Calculated properties

| Crystal | Space group | System | measured | Method | Remark | Result |
|---|---|---|---|---|---|---|
| Ni3P2Cl2 | C2/m, #12 | (010) facet, 4.7 Å slab | - | GGA-PBE | - | computed band gap 0.00 eV |
| 2H-SiC | P63mc, #186 | P_{C}, on 1 of 24 sublattice sites | - | BLYP | doubtful | net spin moment of the cell 0.008 μB; largest spin moment on one atom 0.000 μB |
| rutile RhO2 | - | (110) facet, 6.3 Å slab | - | r²SCAN | - | mean distance to the nearest neighbour 1.936 Å; distance between the film's outermost nuclei 5.698 Å; shortest distance between two atoms 1.894 Å |
| VPt3 | Pm-3m | (111) surface, 4.5 Å film | - | GGA-PBE | doubtful: it includes the strain energy of another functional's geometry | surface energy 1.75 J/m2 |
| Ti5Ge3 | P63/mcm, #193 | - | - | GGA-PBE | - | density of states within about 0.4 eV of the Fermi level 0.770 states/eV per atom |
| beta-Si3N4 | P63/m | (0001) surface, 7.3 Å film | bulk Si3N4 (amorphous): band gap = 5.0 eV (298 K) | HSE | - | computed band gap 3.13 eV |
| Ge3Si | P3m1, #156 | Ga_{Ge} (site 2 of 6), on 1 of 24 sublattice sites | - | DFT-LDA | - | substitution energy 0.26 eV |
| TiPdSi2 | Pmc21 | - | - | GGA-PBEsol | - | density of states within about 0.4 eV of the Fermi level 0.477 states/eV per atom |
| GaAlInP3 | P3m1, #156 | (11-20) facet, 7.9 Å slab | - | PBEsol+D3(BJ) | - | ionization energy 5.46 eV |
| CdAs | Pbca | (001) surface, 8.0 Å film | - | GGA-PBEsol | - | computed smallest direct gap 0.779 eV |
| Rb2LiFeF6 | P-3m1, #164 | - | - | GGA-PBEsol | doubtful: it includes the strain energy of another functional's geometry | energy of formation -2.73 eV/atom |
| TiW | Cmmm, #65 | - | - | GGA-PBEsol | doubtful: it includes the strain energy of another functional's geometry | energy of formation -0.01 eV/atom |
| VSn2PtS8 | P2, #3 | 2D sheet, 2 ML | - | PBE+D3(BJ) | doubtful: the cells may differ in a second way, such as a distortion that only some of them made, so their differences needn't come from the stated change | mean distance to the nearest neighbour 2.386 Å; height between the outermost atoms 8.443 Å; mean spacing of the layers 5.500 Å |
| CeSn3 | Pm-3m | - | volume = 26.14 Å³/atom (diffraction) | GGA-PBE | - | volume 26.3 Å³/atom |
| Sc2Al | P63/mmc | (11-20) surface, 4.9 Å film | - | LDA (VWN) | doubtful: it includes the strain energy of another functional's geometry | surface energy 1.38 J/m2 |
| AlGa3AsP3 | R3m | neutral Ga-on-P antisite, 32-atom cell, from the pure elements | - | GGA-PBEsol | - | defect formation energy 2.69 eV |
| LaTaO4 | C2/c, #15 | neutral Li_{i}, 24-site supercell, all Δμ = 0 relative to the elemental phases | - | SevenNet-l3i5 (machine-learned potential) | - | defect formation energy 0.79 eV |
| CoNiGeSi | Pmc21 | (010) surface, 5.8 Å film | - | MACE-MPA-0 (machine-learned potential) | - | surface energy 2.04 J/m2 |
| CdHg2Zn3Se6 | Cm | (010) surface, 19.0 Å film | - | PBEsol+D3 | - | ionization energy 5.49 eV |
| HfZrO4 | P-4m2 | neutral Hf vacancy, 24-atom cell, from the pure elements | - | AM05 | doubtful: it includes the strain energy of another functional's geometry | defect formation energy 16.72 eV |
| CdGeHf2Cl12 | R-3m | - | - | r²SCAN | doubtful: it includes the strain energy of another functional's geometry | energy of mixing from CdHfCl6 and GeHfCl6 in the R-3m structure -0.839 meV/atom |
| HfW2TiO8 | Pmmm, #47 | - | - | GGA-PBEsol | doubtful: it includes the strain energy of another functional's geometry | energy of formation -2.66 eV/atom |
| Be2Cd2HgTe5 | R3m, #160 | (11-20) facet, 6.4 Å slab | - | DFT-LDA | - | ionization energy 5.44 eV |
| GeAsSe | - | sheet | - | HSE06@PBE | - | electron affinity 3.61 eV |
| CdAs2O6 | P-31m | (11-20) surface, 9.8 Å film | - | GGA-PBEsol | - | mean distance to the nearest neighbour 1.840 Å; distance between the film's outermost nuclei 9.293 Å; shortest distance between two atoms 1.680 Å |
| Te2Se | C2, #5 | - | - | r2SCAN+D3(BJ) | - | density 5.880 g/cm³; mean distance to the nearest neighbour 2.634 Å; mean distance from Te to its 2 nearest neighbours 2.727 Å; mean distance from Se to its 2 nearest neighbours 2.634 Å |
| Cu3Au-type PtNi3 | - | (111) facet, 8.4 Å slab | - | GGA-PBEsol | - | density of states within about 0.2 eV of the Fermi level 1.715 states/eV per atom; spin polarisation near the Fermi level -75.51 %; largest spin moment on one atom 0.808 μB |
| MgAgAs-type ScAuSn | - | - | volume = 22.04 Å³/atom (diffraction) | PET-MAD-S 1.6 (machine-learned potential) | - | volume 22.5 Å³/atom |
| Mg2CdZn3S6 | P3m1 | neutral Mg-on-Zn antisite (site 1 of 3), 36-atom cell, from the pure elements | - | PBE+D3 | doubtful: it includes the strain energy of another functional's geometry | defect formation energy -1.10 eV |
| Ti2Co3Al3 | R3m, #160 | (11-20) facet, 5.5 Å slab | - | GGA-PBEsol | - | density of states within about 0.2 eV of the Fermi level 0.973 states/eV per atom; spin polarisation near the Fermi level -17.71 %; largest spin moment on one atom 1.839 μB |
| Zn3Si2GeN6 | P31m, #157 | Ga_{Si}, on 1 of 6 sublattice sites | - | GGA-PBE | doubtful | net spin moment of the cell 0.187 μB; largest spin moment on one atom 0.030 μB |
| ScGe2SbTe5 | P3m1, #156 | neutral V_{Te} (next to 3 Sc), 36-atom host supercell | - | rev-vdW-DF2 | - | mean outward shift of the defect site's first shell of neighbours 0.117 Å; largest shift of a host atom 0.193 Å |